BEEF-vdW predicts that Bi2Fe4O9 in Pbam has a formation energy per atom of -1.3 eV per atom.
revTPSS gives red bronze KMo3O9 in C2/m a formation energy per atom of -1.9 eV per atom.
optB88-vdW predicts that K3Ta2AsS11 in Cc has a formation energy per atom of -0.9 eV per atom.
LAK gives half-Heusler HfCoSb a formation energy per atom of -0.5 eV per atom.
SCAN predicts that ferruccite (NaBF4) in Cmcm, #63 has a formation energy per atom of -3.2 eV per atom. In experiments on NaBF4 (Cmcm), the formation enthalpy is -1844 kJ/mol, or -3.186 eV/atom (298.15 K, National Bureau of Standards critical evaluation of thermochemical measurements).
r²SCAN0 predicts that B2 NiAl in Pm-3m has a formation energy per atom of -0.7 eV per atom. Experiment gives it a formation enthalpy of -120 kJ/mol, or -0.61 eV/atom (B2).
revPBE+D3 predicts that Cs2CO3 in P21/c has a formation energy per atom of -1.8 eV per atom. In experiments on it, the formation enthalpy is -1119 kJ/mol (298 K).
r²SCAN-L predicts that K3SbS4 in Cmc21 has a formation energy per atom of -1.0 eV per atom.
revPBE gives Bi3O4Cl in C2/c a formation energy per atom of -1.1 eV per atom.
r²SCANh gives wurtzite CuH a formation energy per atom of 0.1 eV per atom. In the lab, it shows a formation enthalpy of 5.1 kcal/mol (298 K).
SCAN predicts that Na2Ti3O7 in P21/m has a formation energy per atom of -3.1 eV per atom. As measured, Na2Ti3O7 (P21/m) has a formation enthalpy of -3482 kJ/mol (298 K, Kubaschewski's thermochemical tables).
RPBE gives Ba2YInTe5 in Cmc21, #36 a formation energy per atom of -1.3 eV per atom.